{"compound": "Sr2Fe2OS2Cl2", "space_group": "I4/mmm", "method": "r2SCAN", "volume [Å³/atom]": 19.4}
{"compound": "Ga2PSb", "space_group": "R3m", "system": "-2.4% biaxial strain in the (0001) plane", "method": "r2SCAN+rVV10", "volume [Å³/atom]": 23.3}
{"compound": "PbCu2O2", "space_group": "I41/amd", "method": "HSE06", "volume [Å³/atom]": 15.2, "experiment": "PbCu2O2 (C2/c): volume = 15.08 Å³/atom (diffraction)"}
{"compound": "Rb2SnZn2Te4", "space_group": "C2/m", "method": "LDA", "volume [Å³/atom]": 31.8}
{"compound": "CsC", "space_group": "P-62m", "method": "r2SCAN", "volume [Å³/atom]": 31.9}
{"compound": "AuPSeS", "space_group": "P1", "method": "MACE-MPA-0+D3(BJ) (machine-learned potential)", "volume [Å³/atom]": 23.1}
{"compound": "HgCd₅S₄Se₂", "space_group": "P3m1, no. 156", "method": "r2SCAN", "volume [Å³/atom]": 26.6}
{"compound": "Mg₃Ni₂Rh", "space_group": "P4/mmm, no. 123", "method": "HSE06", "volume [Å³/atom]": 14.1}
{"compound": "MgHN", "space_group": "Ama2, no. 40", "method": "PBEsol", "volume [Å³/atom]": 9.5, "experiment": "MgHN (P6/m): volume = 11.87 Å³/atom (300 K, diffraction)"}
{"compound": "ordered Si₀.₇₅Ge₀.₂₅N", "space_group": "Pm, no. 6", "method": "r2SCAN", "volume [Å³/atom]": 13.0}
{"compound": "MoIrZn", "space_group": "P4mm", "method": "PET-OMAD-S (machine-learned potential)", "volume [Å³/atom]": 14.2}
{"compound": "NaPS", "space_group": "P2₁/m, no. 11", "method": "PBEsol", "volume [Å³/atom]": 22.0}
{"compound": "stannite copper zinc germanium sulfide", "space_group": "I-42m, no. 121", "method": "SevenNet-l3i5 (machine-learned potential)", "volume [Å³/atom]": 19.0}
{"compound": "PdAgTa", "space_group": "Ama2, no. 40", "method": "HISS", "volume [Å³/atom]": 16.2}
{"compound": "B4P3Sb", "space_group": "Amm2", "system": "+0.75% uniaxial strain along [100]", "method": "r2SCAN", "volume [Å³/atom]": 13.3}
{"compound": "Ga₃SbAs₂", "space_group": "I-4m2, no. 119", "method": "r2SCANh", "volume [Å³/atom]": 24.5}
{"compound": "GaW₂C", "space_group": "P6₃/mmc, no. 194", "method": "MS1", "volume [Å³/atom]": 13.1}
{"compound": "PbMgSSe", "space_group": "C2/m", "method": "vdW-DF2", "volume [Å³/atom]": 25.5}
{"compound": "RuSn", "space_group": "Pm-3m", "method": "TM", "volume [Å³/atom]": 16.4}
{"compound": "GaInSe₃", "space_group": "Cc, no. 9", "method": "HSE06", "volume [Å³/atom]": 28.1}
{"compound": "Ti₆Ta₃ZrHf₂", "space_group": "Cmmm, no. 65", "method": "PBEsol", "volume [Å³/atom]": 18.2}
{"compound": "MgScCo2Ni2", "space_group": "Imm2", "method": "r2SCAN", "volume [Å³/atom]": 13.4}
{"compound": "SnInCu₂Pd₂", "space_group": "I4mm, no. 107", "method": "PBEsol", "volume [Å³/atom]": 16.3}
{"compound": "Ga₃Os", "space_group": "P4₂/mnm, no. 136", "system": "at 3 GPa", "method": "PET-OMAD-S (machine-learned potential)", "volume [Å³/atom]": 17.3}